Calculated properties

ScLaSi2O4N2 (C2/c, monoclinic) | DFT-HSE06 | calculated minimum direct energy gap 5.17 eV | calculated E_gap with SO coupling 4.84 eV | crystallographic density D_x 4.59 g/cc | E_compound − E_competing phases 15 meV atom⁻¹
ordered Mg0.25Zn0.75S (P-43m, cubic) | DFT-HSE06 | calculated minimum direct energy gap 3.58 eV [experiment: Mg0.25Zn0.75S (alloy, P63mc): band gap 3.95 eV (film, 300 K, optical transmission)]
H2O (C2221) | HSE06+D3 | calculated minimum direct energy gap 7.30 eV | crystallographic density D_x 1.17 g/cc | E_compound − E_competing phases 64 meV atom⁻¹ [experiment: H2O (ice, P63/mmc): optical gap 7.4 eV (ultraviolet absorption edge); H2O (low density amorphous ice): density 0.94 g/cm³ (at atmospheric pressure, formed by heating high density form to 117 K)]
Al5Ga2P5S3 (Pmc21, orthorhombic) | r2SCANh | calculated minimum direct energy gap 3.31 eV | calculated E_gap with SO coupling 3.03 eV | E_compound − E_competing phases 32 meV atom⁻¹
ZnH2 (Cmce, orthorhombic) | rev-vdW-DF2 | calculated minimum direct energy gap 2.71 eV
PtSm2BaO5 (P4/mbm, tetragonal) | DFT-HSE06 (remark: 4f levels left out) | calculated minimum direct energy gap 4.01 eV
VBe2N3 (Cmc21, orthorhombic) | HSEsol | calculated minimum direct energy gap 3.11 eV | crystallographic density D_x 3.64 g/cc | E_compound − E_competing phases 109 meV atom⁻¹
Nb3YO6 (R32, rhombohedral) | DFT-HSE06 | calculated minimum direct energy gap 2.34 eV | crystallographic density D_x 6.10 g/cc
Sn2FeGeS4 (P1, triclinic) | DFT-HSE06 | calculated minimum direct energy gap 2.42 eV
ZnBe5Te6 (P3m1) | DFT-HSE06 | calculated minimum direct energy gap 3.21 eV
VAsO3 (R-3, rhombohedral) | DFT-HSE06 | calculated minimum direct energy gap 2.91 eV
Mg3Nb6O11 (P-3m1) | DFT-HSE06 | calculated minimum direct energy gap 1.68 eV
GaGe2AsH2Cl2 (P3m1) | DFT-HSE06 | calculated minimum direct energy gap 1.64 eV | calculated E_gap with SO coupling 1.54 eV
ZrCuSiAs-type ZnLaAsO | DFT-HSE06 | calculated minimum direct energy gap 1.35 eV | crystallographic density D_x 6.41 g/cc | E_compound − E_competing phases -119 meV atom⁻¹ [experiment: band gap 1.5 eV (tetragonal ZrCuSiAs-type, quoted from earlier work)]
Ca2Zr7O16 (C2/m) | DFT-HSE06 | calculated minimum direct energy gap 5.11 eV | calculated E_gap with SO coupling 5.11 eV
Sn3LaSiP3S12 (P1, triclinic) | DFT-HSE06 | calculated minimum direct energy gap 2.65 eV | calculated E_gap with SO coupling 2.52 eV
FeLa2NaO6 (P21/c, monoclinic) | r2SCAN+U | calculated minimum direct energy gap 1.76 eV | calculated E_gap with SO coupling 1.61 eV
CoMnSi4 (Cmce, orthorhombic) | DFT-r2SCAN | calculated minimum direct energy gap 0.63 eV
MoBi2O6 (Aea2, orthorhombic) | DFT-HSE06 | calculated minimum direct energy gap 3.51 eV | crystallographic density D_x 7.85 g/cc | E_compound − E_competing phases -4 meV atom⁻¹ [experiment: MoBi2O6 (γ, koechlinite, Pca21): density 8.26 g/cm³ (pycnometry)]
BiAgO2 (Pca21, orthorhombic) | DFT-HSE06 | calculated minimum direct energy gap 2.03 eV
Ga2OF4 (P-3c1, trigonal) | DFT-HSE06 | calculated minimum direct energy gap 5.05 eV
La2SrSi6ON10 (P4bm, tetragonal) | DFT-HSE06 | calculated minimum direct energy gap 4.26 eV
spinel MgIn2O4 (Fd-3m) | DFT-HSE06 | calculated minimum direct energy gap 3.54 eV | calculated E_gap with SO coupling 3.54 eV
AlSiS3 (Cmc21, orthorhombic) | HSE06+D3 | calculated minimum direct energy gap 3.50 eV | crystallographic density D_x 2.75 g/cc | E_compound − E_competing phases 28 meV atom⁻¹
Rh3Pt3Co4Mg3Cu13O26 (R3, rhombohedral) | r2SCAN+U | calculated minimum direct energy gap 1.18 eV | calculated E_gap with SO coupling 1.12 eV
InPtZrLi (F-43m, cubic) | DFT-HSE06 | calculated minimum direct energy gap 2.11 eV
ScY2Cs3Se3S3 (Cm, monoclinic) | DFT-HSE06 | calculated minimum direct energy gap 3.11 eV
TaPtAl (F-43m) | DFT-HSE06 | calculated minimum direct energy gap 1.20 eV | crystallographic density D_x 12.25 g/cc | E_compound − E_competing phases 33 meV atom⁻¹
V3Mg2Ca2NaO12 (I41/acd, tetragonal) | DFT-HSE06 | calculated minimum direct energy gap 5.13 eV | crystallographic density D_x 3.45 g/cc | E_compound − E_competing phases -36 meV atom⁻¹
ferroelectric NbLiO3 | DFT-HSE06 | calculated minimum direct energy gap 5.18 eV | calculated E_gap with SO coupling 5.09 eV | crystallographic density D_x 4.66 g/cc | E_compound − E_competing phases -27 meV atom⁻¹ [experiment: smallest direct gap 4.0 eV (single crystal, 298 K, direct transition), band gap 4.0 eV (trigonal), density 4.648 g/cm³ (single crystal, 298 K, congruent composition, Li/Nb = 0.940)]
Au4Gd2O9 (P42/mnm, tetragonal) | DFT-HSE06 | calculated minimum direct energy gap 2.42 eV | calculated E_gap with SO coupling 2.40 eV
Ga2CaSi2As2 (P-3m1, trigonal) | DFT-HSE06 | calculated minimum direct energy gap 1.15 eV